DFT results

LiMgAs in P4/nmm, (100) surface, 11.8 Å film | r2SCAN | electron affinity: 3.60 eV
CdI2-type I₂Mg in P3̄m1 | PBE+D3(BJ) | static permittivity: 7.5
S₄SeSn₃Te₃Ti in Cm | TPSS (remark: doubtful: it includes the strain energy of another functional's geometry) | energy of mixing from TiSn3S4Te4 and TiSn3S4Se4 in the C2/m structure: 7.694 meV/atom
α-cristobalite O₂Si(100) surface, film thickness 7.6 Å | PBEsol | ionization potential: 8.04 eV [lab value: O2Si (amorphous): ionisation energy 9.4 eV]
InN₂Sc in P4/mmm | PBEsol | energy of formation: -0.91 eV per atom
GaAlO3 in R3m, sheet, 2 layers | LDA (remark: doubtful: the reference from which the result counts may be unsound) | cleavage energy: 1.40 J/m²
HfO₄Ti(100) surface in P4̄2₁m, film thickness 9.5 Å | HSEsol | calculated band gap: 4.55 eV [lab value: HfO4Ti (orthorhombic, Pbcn): optical gap 3.42 eV (nanostructure, nanocrystalline sputtered film, allowed indirect transition, optical transmission)]
Al₄CuRu in P4/mmm | PET-OMAD-S (machine-learned potential) | bulk modulus: 104 GPa
MoS₄Sn in P6̄m2, substitutional bismuth impurity at the tin site (Bi(Sn)), doped at 1 in 4, biaxially strained by -2% in the (0001) plane | vdW-DF-cx (remark: doubtful) | net spin moment of the cell: 0.392 μB | largest spin moment on one atom: 0.054 μB
Bi₂GeTe₄ in R3̄m, neutral tellurium vacancy defect (v(Te)) (3-fold site), supercell size: 28 atoms, reference: pure elements | LDA (remark: doubtful: it includes the strain energy of another functional's geometry) | defect formation energy: 1.70 eV
PtRu₂(001) surface in Immm, film thickness 4.1 Å | PBE | surface energy: 2.95 J/m²
AsCs₂H₄O₈P in Pm | AM05 (remark: doubtful) | hole mass (harmonic mean over directions): 6.495 m_e
Cd₂Ni₃SiTi₃ in Amm2 | MACE-MPA-0 (machine-learned potential) | bulk modulus: 118 GPa
NbO₅Ta(010) surface in Cm, film thickness 9.6 Å | PBEsol | mean distance to the nearest neighbour: 1.883 Å | distance between the film's outermost nuclei: 8.606 Å | shortest distance between two atoms: 1.791 Å
Bi₂InTl in Pmma | SevenNet-0 (machine-learned potential) (remark: without LO-TO splitting) | top optical phonon: 72 cm⁻¹
GeSe₂Sn(110) surface in Cmc2₁, film thickness 4.2 Å | LDA | ionization potential: 5.81 eV
C₂GeSn, neutral germanium vacancy defect (v(Ge)) in a sheet, supercell size: 32 atoms, reference: pure elements | PBE+D3(BJ) (remark: doubtful: it includes the strain energy of another functional's geometry) | defect formation energy: 7.04 eV
S₂Ta, neutral sulfur vacancy defect (v(S)) in a sheet, 36-atom cell, S-rich growth conditions | PBEsol | defect formation energy: 2.16 eV
TaTe₄Ti in P3̄m1, neutral tellurium vacancy defect (v(Te)) (next to 3 Ta), supercell size: 24 atoms, reference: pure elements | PET-OMAD-S (machine-learned potential) (remark: doubtful: it includes the strain energy of another functional's geometry) | defect formation energy: 2.58 eV
hcp Ru(101̄0) surface in P6₃/mmc, film thickness 9.3 Å | LDA | work function: 5.09 eV [lab value: work function 4.6 eV (single crystal, (10-10) face, recommended from several methods)]
PdNiGe2 in Pmc21, (010) surface, 6.0 Å film | PBE | work function: 4.27 eV
Cu₂NiPt(010) surface in C2/m, film thickness 3.9 Å | PBEsol | net moment: 0.25 μB per atom
MoSeTe in P3̄m1, two-dimensional (2D) nanosheet, 1-layer | MACE-MPA-0+D3(BJ) (machine-learned potential) | energy of formation: -0.35 eV per atom
willemite-II N₄Si₃ in I4̄3d, substitutional aluminum impurity at the silicon site (Al(Si)), 1 out of 24 | r2SCAN+D3(BJ) | calculated widest gap near the Fermi level: 4.657 eV | calculated gap between filled and empty levels: 0.000 eV [lab value: undoped N4Si3 (amorphous): band gap 5.0 eV (298 K)]
In₄NP₂Sb in Pmm2, substitutional tin impurity at the indium site (Sn(In)) (next to 2 N), doped with 25% tin | PBE | density of states within about 0.4 eV of the Fermi level: 0.129 states/eV per atom
Nb3CN2 in P-6m2, neutral Nb vacancy (next to 6 N), 24-atom cell | SCAN | density of states within about 0.4 eV of the Fermi level: 0.353 states/eV per atom
CoNiB2 in Amm2, (110) surface, 5.2 Å film | PBE | calculated band gap: 0.00 eV
AlHO₂ in Cmc2₁, two-dimensional (2D) nanosheet, 2-layer | PBE+D3 | ionization potential: 5.80 eV
Cd₃Te₄Zn in P4̄3m | PBE | volume: 34.1 Å³ per atom
CrGeTe₃, substitutional iron impurity at the chromium site (Fe(Cr)) in a sheet, 1 out of 6 | PBE | ionization potential: 4.93 eV
PdNb2S6 in C2/m, sheet, 2 layers | PBE+D3(BJ) | work function: 5.54 eV
cubic perovskite RbZnF3 in Pm-3m | PBE | mean electronic relative permittivity: 2.480 | long-wavelength refractive index (mean over directions): 1.575 | birefringence (extraordinary less ordinary index): 0.000 [lab value: refractive index 1.508 (powder, at 589 nm, grain immersion)]